Computed values

formula	space group	case	method	remark	result	lab value
Ba4As	Pm-3m	-	SevenNet-0 (machine-learned potential)	-	energy of formation -0.61 eV/atom	-
Sn4Se2STe	Cmmm	same cell size and shape as Pb4Se2STe	PBEsol	-	calculated band gap 0.00 eV	-
A15 V3Sn	Pm-3n	+0.5% biaxial strain in the (001) plane	CHGNet 0.3.0 (machine-learned potential)	-	volume 15.4 Å³/atom	unstrained V3Sn (Pm-3n): volume 15.35 Å³/atom (diffraction)
AlZnNO	Pmc2_1	-	r2SCAN+D3(BJ)-ATM	-	static permittivity 8.9	-
PbMn	P2_13	-	PBEsol	-	calculated band gap 0.00 eV	-
Ga3RuZn2	R-3m	-	PBEsol	-	energy of formation -0.05 eV/atom	-
In4CdZn3Mg4	P-43m	-	PBEsol	-	bulk modulus 49 GPa	-
SrPb5S6	C2/m	-	PBEsol	-	transverse speed of sound in a polycrystal 2.118 km/s; elastic Debye temperature 237.1 K	-
GaScCa	P4/nmm	-	PBEsol	without LO-TO splitting	top optical phonon 220 cm-1	-
CuCaAs	P6_3/mmc	-	PBEsol	without LO-TO splitting	top optical phonon 244 cm-1	-
CuPt-ordered AlGaAs2	R3m	-1.5% biaxial strain parallel to (0001)	GFN1-xTB (tight binding)	-	volume 22.4 Å³/atom	-
Sr4Ba3O7	Immm	uniaxial [001] strain of -1.2%	PBEsol	-	static permittivity 60.8	-